## orthorhombic magnesium tin titanium oxide (Mg2SnTiO6) [Pmm2]
PBEsol results
remark: without LO-TO splitting
highest optical phonon frequency at Γ: 816 cm^-1

## trigonal MoWSe3Te [P3m1]
r2SCAN+D3(BJ) results
electron band mass: 0.46 m0

## trigonal barium potassium sulfide (BaK2S2) [P-3m1]
PBEsol results
remark: without LO-TO splitting
highest optical phonon frequency at Γ: 199 cm^-1

## monoclinic yttrium scandium aluminum nitride (Y3Sc2AlN6) [Cm], +1.6% biaxial strain in the (100) plane, other dimensions held
r²SCAN results
calculated energy gap: 0.77 eV

## A15 Mo3Ge
AM05 results
calculated energy gap: 0.00 eV
measured: band gap 0 eV (a metal, no gap)

## trigonal Mo2S3Te [P3m1]
PBE results
remark: doubtful: it includes the strain energy of another functional's geometry
E_f: -0.68 eV per atom

## orthorhombic scandium indium aluminum nitride (Sc2InAlN4) [Pmmm], at 15 GPa
HSE06 results
calculated lowest direct bandgap: 1.937 eV

## Pb2TeS [R-3m], +3% biaxial strain in the (0001) plane
r²SCAN results
ΔE vs. the undeformed cell: 11.73 meV per atom
mean in-plane stress σ∥ (positive = tensile): 2.017 GPa

## orthorhombic Pd-Ni compound Pd5Ni3 [Cmm2]
PET-OMat-S (machine-learned potential) results
E_f: 0.03 eV per atom

## InCu7O4 [C2/m], +3.6% biaxial strain in the (001) plane
HSE06 results
calculated energy gap: 1.50 eV

## rhombohedral titanium aluminum nitride (Ti4AlN5) [R-3m]
optB88-vdW results
remark: doubtful: it includes the strain energy of another functional's geometry
E_f: -2.05 eV per atom

## rhombohedral manganese selenide (MnSe) [R-3m], +2% biaxial strain in the (11-20) plane, other dimensions held
PBEsol results
average nearest-neighbor distance: 2.674 angstrom
shortest Mn–neighbor distance in the first coordination shell: 2.674 angstrom
maximum first-shell bond length around manganese: 2.700 angstrom

## monoclinic AlIn7P6Sb2 [Pm], on the lattice of In7AlAs6Sb2
r²SCAN results
average nearest-neighbor distance: 2.604 angstrom
P-site bond length averaged over the 4 nearest neighbours: 2.633 angstrom

## monoclinic PdFeGeSi [P21]
PET-OMat-S (machine-learned potential) results
lowest Γ-point phonon frequency excluding acoustic modes (imaginary reported as negative): 88.80 cm^-1

## trigonal magnesium mercury cobalt oxide (Mg2HgCo3O6) [P3m1]
PBE results
magnetization M: 0.52 μB/atom

## monoclinic GeSiN2O [Cm], -2.25% biaxial strain in the (100) plane, other dimensions held
PBEsol results
average nearest-neighbor distance: 1.698 angstrom
shortest Ge–neighbor distance in the first coordination shell: 1.766 angstrom
maximum first-shell bond length around germanium: 1.835 angstrom

## Si-III, at 1.5 GPa
PBE results
average volume per atom: 18.1 A^3/atom
measured: Si (Ia-3) at ambient pressure: volume 18.26 Å³/atom (diffraction)

## tetragonal K2HF [P4/mmm]
PBEsol results
hole effective mass (harmonic mean over directions): 1.168 m0

## orthorhombic TaTiSiGe [Pmm2]
PBEsol results
maximum first-shell bond length around tantalum: 3.099 angstrom

## tetragonal tin strontium hafnium oxide (SnSrHf2O6) [P4/mmm]
SevenNet-0 (machine-learned potential) results
lowest Γ-point phonon frequency excluding acoustic modes (imaginary reported as negative): -177.0 cm^-1

## trigonal hafnium titanium sulfide (HfTiS4) [P-3m1], +2% biaxial strain in the (0001) plane, other dimensions held
optB88-vdW results
ΔE vs. the undeformed cell: 8.541 meV per atom
mean in-plane stress σ∥ (positive = tensile): 3.166 GPa

## Al2Mo [Fm-3m], on the lattice of Al2Cu
PBEsol results
lowest Γ-point phonon frequency excluding acoustic modes (imaginary reported as negative): 324.5 cm^-1

## HfSnTe2Se2 [C2], +1.5% uniaxial strain along [100]
r²SCAN results
average volume per atom: 37.1 A^3/atom

## hexagonal barium sulfide (BaS) [P63/mmc], +0.8% uniaxial strain along [1-100]
PBE+D3 results
calculated lowest direct bandgap: 2.321 eV
measured: unstrained BaS (NaCl type, Fm-3m): smallest direct gap 3.94 eV (single crystal, 2 K, direct gap at X point)

## orthorhombic potassium iron hafnium oxide (KFeHf2O6) [Pmmm]
PBEsol results
mean density of states in a window of roughly ±0.2 eV centred on EF: 0.311 states/eV per atom
spin polarization near EF: -66.43 %
max. atomic spin moment ms: 3.125 Bohr magnetons

## NbWSe4 [C2/m], +2% biaxial strain in the (100) plane
PBE+D3(BJ) results
ΔE vs. the undeformed cell: 9.971 meV per atom
mean in-plane stress σ∥ (positive = tensile): 3.863 GPa

## tetragonal calcium titanium vanadium oxide (Ca2TiVO6) [P4/mmm]
PET-OMat-S (machine-learned potential) results
average volume per atom: 11.6 A^3/atom

## PdAu2In3 [R3m], at 4 GPa
r²SCAN results
relative change in volume ΔV/V0: -4.003 %

## Bi2Te3, sheet
HSE06 results
calculated lowest direct bandgap: 1.847 eV

## monoclinic Co-Ni-Cu compound Co3NiCu4 [C2]
PW91 results
magnetization M: 0.65 μB/atom

## hexagonal tungsten molybdenum oxide (WMoO4) [P-6m2]
PET-OMat-S+D3(BJ) (machine-learned potential) results
average volume per atom: 11.6 A^3/atom

## tetragonal indium gallium nitride (InGaN2) [P4/mmm]
TPSS results
average volume per atom: 11.5 A^3/atom